Formula, Space group, Case, Method, Remark, Result, expt.
trigonal Hf4TiS2Se8, P3m1, "neutral sulfur antisite on the hafnium site (site 1 of 4), 45-site supercell, all Δμ = 0 relative to the elemental phases", DFT (PBE), doubtful: it includes the strain energy of another functional's geometry, formation enthalpy 5.6 eV, -
orthorhombic HfZr2TiO8, C222, -, DFT (PBE), -, E_form -3.4 eV per atom, -
monoclinic HfZrS4, C2/m, "2D sheet, 4-layer stack", DFT (LDA), -, cleaving energy 0.3 J/m^2, -
orthorhombic NiGe, Pnma, "(001) surface, 8.6 Å film", DFT (LDA), doubtful, DOS within ~0.2 eV of E_F 0.494 states/eV per atom, -
tetragonal Ag2InGaSe4, I-4, -, HSE06@PBE, -, computed lowest direct band-gap energy E_dir 1.082 eV, "AgGa0.5In0.5Se2 (alloy, I-42d): band gap 1.4 eV (optical transmission edge)"
trigonal Sc2Ge2S5, P-3m1, -, rev-vdW-DF2, -, E_form -1.3 eV per atom, -
orthorhombic In3NPAs, Imm2, -, DFT (PBEsol), without LO-TO splitting, ω_max(Γ) 398 cm-1, -
tetragonal HfWO4, P4/mmm, -, DFT (PBEsol), -, E_form -2.5 eV per atom, -
CuSe2, Pnnm, "(010) surface, 12.2 Å film", DFT (PBE), doubtful: it includes the strain energy of another functional's geometry, surface formation energy 0.2 J/m^2, -
monoclinic Ta7NbC8, C2/m, "neutral missing carbon atom (site 1 of 4), 32-atom simulation cell", DFT (PBE), -, DOS within ~0.4 eV of E_F 0.341 states/eV per atom, -
indium(I) chloride, -, "(001)-oriented film, film thickness ~9 Å", hybrid DFT (HSE06), -, computed bandgap 2.3 eV, -
CsCl-type iron monoaluminide, -, "(110)-oriented surface, film 10.1 angstroms in thickness", DFT (PBE), -, net magnetization 0.6 μB per atom, -